tetragonal In3As2Sb (I-4m2, No. 119) by PBE+D3 => atomic volume 31 Å³ per atom
rhombohedral AlGaLu2O6 (R3, No. 146) by HSE06@PBE => calculated smallest direct gap 6.444 eV
rhombohedral LiScF4 (lithium scandium tetrafluoride) (R-3m, No. 166), +4.5% [0001]/[1-100] shear strain by GW (G0W0@PBE) => calculated energy gap 10.2 eV
trigonal Sn2GeSeTe2 (P-3m1, No. 164), (0001)-plane biaxial strain: -1.6% by DFT-PBEsol => strain perpendicular to the (0001) plane 1.688 %
monoclinic In6Se7 (P21/m, No. 11), (001)-plane biaxial strain: +1.6% by r2SCANh (remark: doubtful) => calculated smallest direct gap 0.768 eV; vs observed: unstrained In6Se7 (P21/m): smallest direct gap = 0.81 eV (20 K, microthermoreflectance)
orthorhombic Te (tellurium) (Pmma, No. 51) by DFT-PBE => elastic-constant Debye temperature TD 122.5 K; vs observed: Te (P3121): Debye temperature = 153 K (low temperature limit)
orthorhombic CrNbO4 (chromium niobate) (Cmmm, No. 65) by revPBE (remark: doubtful: it includes the strain energy of another functional's geometry) => heat of formation -2.1 eV atom⁻¹
PdCoSi4 (P4/mmm) by DFT-PBEsol (remark: without LO-TO splitting) => ω_max(Γ) 392 1/cm
SnZrSe4, 2D sheet, in-plane strain: -0.8%, biaxial by DFT-PBEsol => ⟨dNN⟩ 2.679 angstrom, vertical distance between the top and bottom atoms 3.225 angstrom, shortest Se nearest-neighbour distance 2.670 angstrom, maximum first-shell Se–neighbour separation r_max 2.771 angstrom
InBi2SbTe6, 2D sheet, in-plane strain: +2%, biaxial by hybrid DFT (HSE06) (remark: doubtful) => electron affinity χ 4.6 eV
calcite-type nickel carbonate by mBJ => calculated energy gap 5.3 eV
orthorhombic Zr3Ge3N8 (Imm2, No. 44) by DFT-PBE => atomic volume 13 Å³ per atom
rhombohedral bismuth ferrite by AM05 => largest atomic spin magnetic moment 3.490 μB; vs observed: ordered moment = 4.11 μB (rhombohedrally distorted perovskite, single crystal, for Fe)
rhombohedral Ge2Si3C3Sn2 (R3m, No. 160) by MACE-MPA-0 (machine-learned potential) => atomic volume 17 Å³ per atom
monoclinic Ga5As3Sb2 (Cm, No. 8), (001)-plane biaxial strain: -3.6% by PBE0 (remark: doubtful: the step to a band edge, which was taken from another method's bands, may not hold here) => calculated energy gap 1.6 eV; vs observed: GaAs0.6Sb0.4 (alloy, F-43m): band gap = 0.95 eV (298 K, E0 transition; flash-evaporated films and bulk samples, optical measurement)
orthorhombic SnGeSi4 (C222, No. 21) by PET-MAD-S 1.6 (machine-learned potential) => longitudinal sound speed in the polycrystalline material 6.015 km/s, polycrystalline transverse sound velocity 3.456 km/s, elastic-constant Debye temperature TD 403.0 K
monoclinic HfTiO4 (hafnium titanate) (Pc, No. 7) by DFT-PBEsol => calculated energy gap 2.4 eV; vs observed: HfTiO4 (orthorhombic, Pbcn): optical gap = 3.42 eV (film, annealed, indirect allowed transition, XPS Hf:Ti 0.38:0.62, optical absorption)
PtS2 (platinum disulfide), 2D sheet by DFT-PBEsol => average two-dimensional elastic modulus E2D 81.51 N/m
YAlO3 (R32) by DFT (LDA) => calculated energy gap 4.1 eV
hexagonal MgTe (magnesium telluride) (P63/mmc, No. 194), at 8 GPa by DFT (LDA) => atomic volume 26 Å³ per atom; vs observed: MgTe (P63mc) at ambient pressure: volume = 33.00 Å³/atom (diffraction)
orthorhombic Ti2Mg3O7 (Cmc21, No. 36), (001)-plane biaxial strain: +2.4% by DFT-PBEsol (remark: doubtful) => mh* (harmonic average over directions) 1.061 mₑ
trigonal LaLuO3 (lanthanum lutetium oxide) (P3m1, No. 156) by SevenNet-l3i5 (machine-learned potential) => atomic volume 15 Å³ per atom
orthorhombic Si2GeO6 (C222, No. 21), (001)-plane biaxial strain: +1% by PET-OMAD-S+D3(BJ) (machine-learned potential) => atomic volume 15 Å³ per atom
CdZn3O4 (P1), P1 order with 42% unlike pairs by SevenNet-0+D3(BJ) (machine-learned potential) => energy relative to the ordered Cm structure 0.000 meV/atom
tetragonal Cd6S3Se2Te (P4/mmm, No. 123) by WC (remark: doubtful) => D(E) averaged from about 0.4 eV below to about 0.4 eV above EF 0.173 states/eV per atom
cubic InTl2LiF6 (Fm-3m, No. 225), uniaxial strain ∥ [001]: +2% by DFT-PBE => atomic volume 16 Å³ per atom
trigonal PtSnS3Se (P3m1, No. 156), (0001)-plane biaxial strain: -2.4%, cell clamped out of plane by PBE+D3(BJ) => lowest optical phonon frequency at Γ (imaginary shown as negative) 30.50 1/cm
orthorhombic Ba2SI2 (Ibam, No. 72) by HSE06@PBE => calculated energy gap 3.7 eV
GeTe (germanium telluride), 2D sheet, in-plane strain: -0.5%, biaxial by SevenNet-0 (machine-learned potential) => strain energy per atom 0.295 meV/atom, average in-plane stress (tensile positive) -0.202 N/m
Au2CoGaF7 (Imma) by PBE+U => unit cell dimension a 7.680 angstrom, lattice parameter b 10.79 angstrom, c-axis lattice parameter 7.529 angstrom
γ-HAlO2 (Cmc21, No. 36), (010)-plane biaxial strain: -0.8% by PBE+D3(BJ) => mh* (harmonic average over directions) 1.231 mₑ, strain energy per atom 1.400 meV/atom, direction-averaged in-plane stress σip (positive for tension) -3.119 GPa
orthorhombic PbSnSTe (Pmn21, No. 31) by rev-vdW-DF2 => maximum first-shell Pb–neighbour separation r_max 2.880 angstrom